Computed values

At the r2SCAN level, CuCNS in P63mc (-1% biaxial strain in the (10-10) plane) shows an E_strain of 1.424 meV/atom and an avg. in-plane stress (+ = tension) of -1.352 GPa.
According to LDA, AlInSe4Zn in I-4 has an elastic Debye temperature θ_D of 245.1 K.
At the TASK level, Al2As3B in I-4m2 shows a computed energy band gap of 1.53 eV.
According to AM05, AlTe in Fm-3m has an average DOS within approximately ±0.4 eV of the Fermi level of 0.382 states/eV per atom.
At the PBEsol level, BaSr2Ca3Mg6 in C2/m shows a calculated density of 2.402 g/cm3, an average distance from each atom to its closest neighbor of 3.491 angstrom, a cell length a of 11.44 angstrom, a b lattice parameter of 8.160 angstrom, a c-axis lattice parameter of 9.084 angstrom and a lattice parameter β (conventional cell) of 109.4 °.
At the MACE-MPA-0 (machine-learned potential) level, rock-salt CdS in Fm-3m (-0.5% uniaxial strain along [111]) shows an E_strain of 0.128 meV/atom and a uniaxial normal stress (compression negative) of -0.394 GPa.
At the HSE06+D3 level, BrC3N in P21/m (lattice fixed to that of C3ClN) shows a computed minimum direct band gap of 4.725 eV.
According to LAK, K2PbSnBi2 in P3m1 has a volume per atom of 41.9 Å³ per atom.
According to N12-SX, AuGeLaZn2 in Imm2 has an average DOS within approximately ±0.2 eV of the Fermi level of 0.275 states/eV per atom.
According to r²SCAN+SOC, CdGeK2Te4 in I-4 has a volume per atom of 38.2 Å³ per atom.
According to PBEsol, GaInN6Sc4 in P2/m (remark: doubtful) has an effective mass of electrons of 0.43 m_0.
At the PET-OMat-S (machine-learned potential) level, Al10NbW in P312 shows an incompressibility of 110 GPa.
At the r2SCAN level, CsNa2Sb in Fm-3m shows a computed energy band gap of 1.14 eV.
At the r2SCAN level, tetragonal YNbO4 in I41/a (+0.75% uniaxial strain along [001]) shows a mean ε_trans of -0.134 %.
At the r²SCAN+D4 level, CsInO4RbTl in P2/m shows a volume per atom of 16.8 Å³ per atom.
At the PBE0 level, AgGa2LiS4 in I-42m shows a computed energy band gap of 3.30 eV.
At the WC level, BaCuSr2 in P4mm (remark: doubtful: it includes the strain energy of another functional's geometry) shows a ΔE_f of 0.05 eV atom⁻¹.
According to PET-OMat-S (machine-learned potential), NiSbTi in P63mc has a volume per atom of 16.7 Å³ per atom. In the lab, NiSbTi (F-43m) shows a volume of 16.92 Å³/atom (diffraction).
According to PBEsol, stannite Cu2S4SiZn in I-42m has an elastic Debye temperature θ_D of 386.7 K.
According to PBEsol, Al6HfRu3Ti2 in Imm2 has a wavenumber of the lowest-lying optical phonon at the Brillouin zone centre (negative if imaginary) of 79.54 cm-1.
At the PET-OMAD-S (machine-learned potential) level, Ca2CuSi in Amm2 shows a ΔE_f of -0.34 eV atom⁻¹.
According to MACE-MPA-0 (machine-learned potential), AlBaInO4 in P63 has a volume per atom of 17.6 Å³ per atom.
According to mBJ, Ba2KOP in P4/mmm has an effective mass of electrons of 0.34 m_0.
According to r2SCAN, FeSi2 in Fm-3m ((111)-plane biaxial strain: -1%) has a computed energy band gap of 0.00 eV. In the lab, unstrained FeSi2 (beta (orthorhombic), Cmce) shows a band gap of 0.81 eV (single crystal, 70 K, optical transmission).